* VSiO₄ (space group I4₁md): MACE-MPA-0 (machine-learned potential) average volume per atom 9.1 A^3/atom
* ordered Hf₀.₇₅Zr₀.₂₅O₂ (space group P4̄2m), (001) in-plane biaxial strain of -2.25%: r²SCAN out-of-plane strain normal to (001) 1.147 %
* Ti₃MoSi₈ (space group P2/m): GGA-PBE DOS near EF (about ±0.4 eV) 0.560 states/eV per atom
* ordered Zr₀.₅Ti₀.₅As (space group P6̄m2), ordered, space group P6̄m2, 9% unlike pairs: GGA-PBE DOS near EF (about ±0.4 eV) 0.435 states/eV per atom
* Fe2Pt3Pd3 (space group P4mm): GGA-PBE lattice parameter a 3.897 angstrom, c 7.797 angstrom, ρ 14.25 g cm⁻³, average nearest-neighbor distance 2.749 angstrom, d_min(Pd–first shell) 2.748 angstrom, longest center-to-vertex distance in the Pd coordination polyhedron 2.762 angstrom
* ordered InSe₀.₅S₀.₅ (space group R3m), [11̄00], [0001] shear strain component = +3.38%: SevenNet-l3i5+D3(BJ) (machine-learned potential) lowest ω_opt(Γ) (< 0 if imaginary) 33.39 cm-1
* SeO₂ (selenium dioxide) (space group P4₂/mnm): TPSS (remark: doubtful) DOS near EF (about ±0.2 eV) 0.031 states/eV per atom
* YZnPb (space group Imma): PET-OMat-S (machine-learned potential) lowest ω_opt(Γ) (< 0 if imaginary) -49.56 cm-1
* high quartz (silica), (112̄0) in-plane biaxial strain of -1.2%: GGA-PBEsol (remark: doubtful) mh* (harmonic average over directions) 2.428 m_e
* YScGaN₃ (space group Cm): GGA-PBE effective mass of electrons 0.30 m_e
* PbSi₄C₅ (space group P3m1): GFN1-xTB (tight binding) calculated lowest direct bandgap 2.855 eV
* pyrite-type magnesium ditelluride, (111) in-plane biaxial strain of +3%: GGA-PBEsol lattice parameter a 7.089 angstrom, ρ 5.220 g cm⁻³, average nearest-neighbor distance 2.838 angstrom, d_min(Mg–first shell) 2.950 angstrom, longest center-to-vertex distance in the Mg coordination polyhedron 3.002 angstrom, out-of-plane strain normal to (111) -2.244 % [experiment: unstrained MgTe2 (Pa-3): a = 7.025 Å (diffraction)]
* Ta2O5 (space group Cmmm), +0.5% biaxial strain in the (100) plane: r²SCAN average volume per atom 13.9 A^3/atom [experiment: unstrained Ta2O5 (Pmmm): volume = 12.73 Å³/atom (diffraction)]
* AsTaCl₈ (space group P2): r²SCAN mh* (harmonic average over directions) 2.058 m_e
* WC (tungsten carbide) (space group P6₃mc): GGA-PBE DOS near EF (about ±0.2 eV) 0.471 states/eV per atom
* NiCuAl₂ (space group R3m): EAM (force field) (remark: doubtful: it relaxed to a cell whose proportions differ from the given one's by over 8%) average volume per atom 14.1 A^3/atom
* Ca₂NH (calcium nitride hydride) (space group P3̄m1), [112̄0], [11̄00] shear strain component = +1.5%: HSE06@PBE calculated Eg 2.69 eV
* Mg3As2 (space group Pn-3m): rSCAN (remark: doubtful: it includes the strain energy of another functional's geometry) ΔHf -0.62 eV per atom [experiment: Mg3As2 (phase not stated): formation enthalpy = -88.8 kcal/mol, or -0.77 eV/atom (298 K)]
* Sn4Se5Te3 (space group Cm): optB88-vdW average volume per atom 32.1 A^3/atom
* ordered InP₀.₂As₀.₈ (space group Cm): r²SCAN ρ 5.381 g cm⁻³, average nearest-neighbor distance 2.612 angstrom, lattice parameter a 14.23 angstrom, unit-cell parameter b 4.293 angstrom, c 10.51 angstrom, lattice parameter β (conventional cell) 119.5 deg
* MnNiP₂S₆ (space group C2), under biaxial strain of +2.4% in the (001) plane, other dimensions fixed: vdW-DF-C09 total magnetic moment per atom 0.30 Bohr magnetons per atom
* monoclinic WO3 (space group P21/c), at 2 GPa: GGA-PBE (remark: doubtful) mh* (harmonic average over directions) 1.867 m_e
* MnCo₇ (space group Cmm2): GGA-PBE ΔHf 0.06 eV per atom
* Mn₃CoSi₄ (space group R3), uniaxial [0001] strain of -3%, laterally clamped: GGA-PBE average nearest-neighbor distance 2.265 angstrom, d_min(Co–first shell) 2.217 angstrom, longest center-to-vertex distance in the Co coordination polyhedron 2.751 angstrom